Computed values

Ca3N2 (space group P-3m1) by r2SCAN+rVV10 -> formation energy -0.92 eV per atom [expt.: Ca3N2 (Ia-3): formation enthalpy = -439 kJ/mol (by oxide melt drop solution calorimetry)]
monoclinic GdOI2 (space group #12) by r2SCAN+rVV10 -> formation energy -2.20 eV per atom
hexagonal Lu6MnBi2 (space group #189) by r²SCAN -> formation energy -0.47 eV per atom
Eu2MgF6 (space group I4/mmm) by r²SCAN -> formation energy -3.95 eV per atom
orthorhombic Hf2NbO6Br (space group #63) by r2SCAN+rVV10 -> formation energy -3.16 eV per atom
hexagonal TaNbB4 (space group #191) by GGA-PBE -> formation energy -0.69 eV per atom
NaGdTiO4 (space group P4/nmm) by GGA-PBE -> formation energy -2.94 eV per atom
tetragonal Tl2GeTe5 (space group #127) by r2SCAN+rVV10 -> formation energy -0.19 eV per atom
tetragonal Zr2Ni2In (space group #127) by r²SCAN -> formation energy -0.55 eV per atom
tetragonal BaAgAl2Ge (space group #129) by r2SCAN+rVV10 -> formation energy -0.33 eV per atom
tetragonal LiGaTe2 (lithium gallium telluride) (space group #112) by r2SCAN+D4 -> formation energy -0.71 eV per atom
cubic K2NaCrF6 (space group #225) by GGA-PBE -> formation energy -2.83 eV per atom
MgSnSb2 (space group I-42d) by GGA-PBE -> formation energy -0.14 eV per atom
orthorhombic Co2SiP (space group #31) by r²SCAN -> formation energy -0.51 eV per atom
orthorhombic BiSCl (bismuth sulfochloride) (space group #62) by r²SCAN -> formation energy -0.78 eV per atom [expt.: formation enthalpy = -208 kJ/mol (give or take 0.023, at 298 K, from decomposition pressures)]
WMoO6 (space group Pmc21) by r2SCAN+rVV10 -> formation energy -2.16 eV per atom
orthorhombic SnCl2 (stannous chloride) (space group #62) by GGA-PBE -> formation energy -1.05 eV per atom [expt.: formation enthalpy = -325.1 kJ/mol (298 K)]
Cs6Po2BrCl (space group P4mm) by r2SCAN+rVV10 -> formation energy -1.52 eV per atom
TaW4Sb4 (space group I4/m) by r²SCAN -> formation energy 0.25 eV per atom
rhombohedral Li3Eu4As3F2 (space group #160) by r²SCAN -> formation energy -1.88 eV per atom
SrRh5 (space group P6/mmm), no spin by r²SCAN -> formation energy -0.04 eV per atom
Cs2CaZr2F12 (space group R-3m) by r²SCAN -> formation energy -3.88 eV per atom
Li2TaNbO4 (space group P-6m2) by r²SCAN -> formation energy -2.60 eV per atom
rhombohedral Cs2GeTe3O12 (space group #166) by r²SCAN -> formation energy -1.43 eV per atom
orthorhombic Li3CrN3 (space group #20) by r²SCAN -> formation energy -0.61 eV per atom
tetragonal LaZn4 (space group #139) by GGA-PBE -> formation energy -0.33 eV per atom [expt.: LaZn4 (Cmcm): formation enthalpy = -0.336 eV per atom (give or take 0.031, at 298 K, by solution calorimetry in tin)]
tetragonal SrLuRu4Ge4 (space group #123) by r²SCAN -> formation energy -0.59 eV per atom
rhombohedral CoMnF6 (space group #148) by PBE+U -> formation energy -2.48 eV per atom
triclinic NaLiMn2O5 (space group #2) by r2SCAN+U -> formation energy -2.03 eV per atom
tetragonal Ta2OsB2 (space group #128), spin-restricted by GGA-PBE -> formation energy -0.65 eV per atom
cubic Mn6CoZnC2 (space group #225) by r²SCAN -> formation energy -0.04 eV per atom
rhombohedral AgCo3CrSe5 (space group #160) by r²SCAN -> formation energy -0.39 eV per atom